compound & symmetry & system & functional & result & observed \\
\hline
Sc6HgAlC2 & P4/mmm & -2.25% (001) biaxial strain, out-of-plane dimension fixed & LDA & density of states N(E) averaged over approximately EF ± 0.2 eV 0.705 states/eV per atom & - \\
Pd3Cu3Sn2 & R-3m & - & PBE & E_form -0.26 eV atom⁻¹ & - \\
epsilon-FeSi & P213 & - & LAK & calculated band gap Eg 0.58 eV & band gap 0.06 eV (electrical transport) \\
MnCoPt2 & Pmmm & - & PBE & density of states N(E) averaged over approximately EF ± 0.4 eV 1.012 states/eV per atom; maximum spin magnetic moment on a single atom 3.527 μB & - \\
KSnS2 & R-3m & +1% uniaxial strain along [0001] & PBEsol & volume 24.9 Å^3/atom & unstrained KSnS2 (R-3m): volume 24.89 Å³/atom (diffraction) \\
ScAlO3 & R-3c & at 10 GPa & PBEsol & calculated band gap Eg 4.06 eV & - \\
Pb3Si3C4Ge2 & P3m1 & uniaxial [1-100] strain of -2% & rev-vdW-DF2 & average strain perpendicular to the loading direction 0.436 % & - \\
Fe2PtNi9 & Cmmm & uniaxial [100] strain of -0.8% & PBEsol & density of states N(E) averaged over approximately EF ± 0.4 eV 1.099 states/eV per atom; near-EF spin polarization -49.45 %; maximum spin magnetic moment on a single atom 2.810 μB; elastic strain energy 0.657 meV per atom; uniaxial stress (tension positive) -2.204 GPa & - \\
MgSnO2 & P4mm & - & PBE+D3(BJ) & E_form -1.81 eV atom⁻¹ & - \\
ScWSiGe & Pmc21 & - & WC & density of states N(E) averaged over approximately EF ± 0.2 eV 0.637 states/eV per atom & - \\
CsCl-type RuAl & - & - & PW91 & density of states N(E) averaged over approximately EF ± 0.2 eV 0.815 states/eV per atom; mean Fermi velocity ⟨vF⟩ 5.437 10⁵ m/s & - \\
Hf2GeSiO8 & I-4 & - & SevenNet-l3i5 (machine-learned potential) & lowest Γ-point phonon frequency excluding acoustic modes (imaginary reported as negative) 130.8 1/cm & - \\